Computed values

Task: estimate the PBE+D3 result for Ge1 N4 Sn1 Zn2 [Pc] ((010) biaxial strain, ε∥ = -1.5%, ε⊥ = 0).
Answer: CBM effective mass 0.12 m_e

Q: What does PBE give for Ga4 Se3 Te3 [P2/m]?
A: The electronic density of states near the Fermi level (within about 0.2 eV) is 0.309 states/eV per atom.

Q: What does PBEsol give for ZnSnAl4O8 (zinc tin aluminum oxide) [C2/m]?
A: The average Zn-site bond length (6 nearest neighbors) is 2.134 Å.

Q: What does MACE-MPA-0 (machine-learned potential) give for titanium orthosilicate [P321]?
A: The lowest Γ-point phonon frequency excluding acoustic modes (imaginary reported as negative) is -49.04 1/cm.

Task: estimate the LDA result for MgZn3O4 (magnesium zinc oxide) [Amm2] (under uniaxial strain of +2.25% in the [001] direction, other dimensions fixed).
Answer: computed E_gap 1.15 eV
In the lab, Mg0.25Zn0.75O (alloy, wurtzite, P63mc) shows a band gap of 3.8 eV (film, 300 K, optical absorption).

Q: What does rev-vdW-DF2 give for GeBi2Sb2Se7 [P3m1]?
A: The theoretical density is 6.586 g/cc, the avg. NN distance rNN is 2.859 Å, the a is 4.094 Å, the lattice constant c is 22.35 Å and the average distance from the Se site to its first coordination shell is 2.927 Å.

Task: estimate the PBE result for Cd2 Se1 Te2 Zn1 [P3m1].
Answer: formation enthalpy -0.45 eV per atom

Q: What does PBEsol+U give for Ni3 O6 S1 [R3] (FM state)?
A: The net spin moment is 0.60 μ_B/atom.

Q: What does LDA give for PTO [Pm-3m] (using the PbHfO3 cell parameters)?
A: The VRH Poisson's ratio is 0.235, the isotropic aggregate VP is 4.959 km/s, the transverse acoustic velocity vT in polycrystalline form is 2.919 km/s and the Debye temperature ΘD from the average sound velocity is 403.4 K.
Experiment gives unstrained PbTiO3 (phase not stated) a Poisson's ratio of 0.2 (approximate, ceramic with PbTiO3 main phase). Experiment gives unstrained PbTiO3 (P4mm) a Debye temperature of 337 K (polycrystal, calorimetric, specific heat).

Q: What does LDA give for sodium hydrogen sulfide [P2_1/m] (shear strain of +1.8% between the [001] and [010] directions)?
A: The strain energy per atom is 0.149 meV/atom and the stress in shear is 0.170 GPa.

Task: estimate the GW (G0W0 from PBE) result for Mo2 S3 Se1 [P3m1] (uniaxial strain ε = +1% along [1-100]) (remark: doubtful).
Answer: computed E_gap 1.11 eV
When Mo2 S3 Se1 (alloy, P63/mmc) is measured, the optical gap is 1.79 eV (1 layer, photoluminescence).

Task: estimate the PBEsol result for O2 Se1 Sn1 Ti1 [Pmm2] (using the SnTiO2S cell parameters).
Answer: electronic density of states near the Fermi level (within about 0.2 eV) 0.066 states/eV per atom

Task: estimate the SevenNet-0 (machine-learned potential) result for H1 I1 Mn1 [P6_3/mmc].
Answer: volume 25.7 Å³ per atom

Q: What does GFN1-xTB (tight binding) give for In4Ga3AlN8 (indium gallium aluminum nitride) [Pm] (shear strain of +1.5% between the [001] and [010] directions)?
A: The strain energy per atom is 0.307 meV/atom and the stress in shear is 0.438 GPa.

Q: What does PBE give for GaAl3S6 (gallium aluminum sulfide) [R3]?
A: The B0 is 93 GPa.

Q: What does LDA give for Hg1 Se1 Te1 Zn1 [R3m]?
A: The Hill shear modulus is 17.95 GPa, the Hill-averaged Young's modulus is 48.39 GPa, the C11 is 76.52 GPa, the C12 is 38.20 GPa, the C13 is 38.69 GPa and the C33 is 96.72 GPa.